Calculated properties

According to optB86b-vdW, germanium(IV) nitride [I-43d] has a theoretical smallest direct gap of 2.055 eV. At the HSE06@PBE level, Hf2BiKO6 [Fm-3m] shows a theoretical smallest direct gap of 2.425 eV. According to HSE06@PBE, Ge6SeTe5 [Cm] (-2% biaxial strain in the (001) plane) has a theoretical smallest direct gap of 0.993 eV. At the GGA-PBE level, ordered Ga0.75Al0.25N [P3m1] (+1% biaxial strain in the (0001) plane) shows a theoretical smallest direct gap of 1.985 eV. Experimentally, Ga0.75Al0.25N (alloy, P63mc) has a band gap of 3.95 eV (film, 106 nm, 300 K, spectroscopic ellipsometry). At the GW (G0W0@PBE) level, ordered AlP0.5As0.5 [R3m] (+2.4% biaxial strain in the (0001) plane) shows a theoretical smallest direct gap of 2.585 eV. According to GGA-PBE, GeSiN2O [Cc] (at 6 GPa) has a theoretical smallest direct gap of 4.071 eV. According to r²SCAN, ordered GaP0.25As0.75 [Amm2] (-1.5% biaxial strain in the (001) plane) has a theoretical smallest direct gap of 1.298 eV. In the lab, GaP0.25As0.75 (alloy, F-43m) shows a band gap of 1.72 eV (film, photoluminescence). According to revPBE, a 2D form of ordered W0.5Mo0.5S2 (-2% uniaxial strain along a shortest lattice vector) has a theoretical smallest direct gap of 1.892 eV. According to r²SCAN, SnGe3O8 [C2/m] (+0.5% biaxial strain in the (001) plane) has a theoretical smallest direct gap of 1.408 eV. At the LDA level, Y2InGaO6 [R3] (+1.5% shear strain between [1-100] and [0001]) shows a theoretical smallest direct gap of 2.894 eV. According to revPBE+D3, CuP2BiSe6 [P-31c] (+1.5% uniaxial strain along [11-20]) has a theoretical smallest direct gap of 0.492 eV. Experimentally, unstrained CuP2BiSe6 (P-31c) has a band gap of 1.2 eV (powder, 295 K, diffuse reflectance). At the GLLB-SC level, GaAlN2 [Cm] shows a theoretical smallest direct gap of 4.381 eV. At the HSE06@PBE level, ordered Sr0.5Ca1.5ZnN2 [Amm2] (+1.5% biaxial strain in the (001) plane) shows a theoretical smallest direct gap of 1.861 eV. According to LDA, tausonite (strontium titanium oxide) has a theoretical smallest direct gap of 2.176 eV. In the lab, SrTiO3 (Pm-3m) shows a smallest direct gap of 3.75 eV (cubic perovskite, Γ-Γ). At the HSE level, 4H-carborundum [P63mc] shows a theoretical smallest direct gap of 4.405 eV. When SiC (3C, F-43m) is measured, the smallest direct gap is 6.0 eV (298 K). At the TPSS level, Sc2YN3 [Immm] (at 6 GPa) (remark: doubtful: the gap is so narrow that the bands may be crossed or inverted) shows a theoretical smallest direct gap of 0.568 eV. According to r²SCAN, Ba3Si6N2O12 [P-3] (+2% uniaxial strain along [1-100], other dimensions held) has a theoretical smallest direct gap of 5.506 eV. According to GGA-PBE, Cd2Zn3Se2Te3 [Cm] has a theoretical smallest direct gap of 0.607 eV. According to HSE, tetragonal lanthanum oxide chloride has a theoretical smallest direct gap of 5.732 eV. At the GGA-PBE level, TaBiPb2O6 [Amm2] shows a theoretical smallest direct gap of 2.038 eV. According to rev-vdW-DF2, Ge4SSe3 [Pm] (-0.5% uniaxial strain along [010]) has a theoretical smallest direct gap of 0.951 eV. At the HSE06@PBE level, HgCd2S2Se [P3m1] (at 2 GPa) shows a theoretical smallest direct gap of 1.013 eV. According to PBE+D3, Bi5SbSe4Te5 [Cm] (+1.2% biaxial strain in the (001) plane) has a theoretical smallest direct gap of 0.153 eV. According to GGA-PBEsol, MgHfSi2O7 [C2] has a theoretical smallest direct gap of 4.754 eV.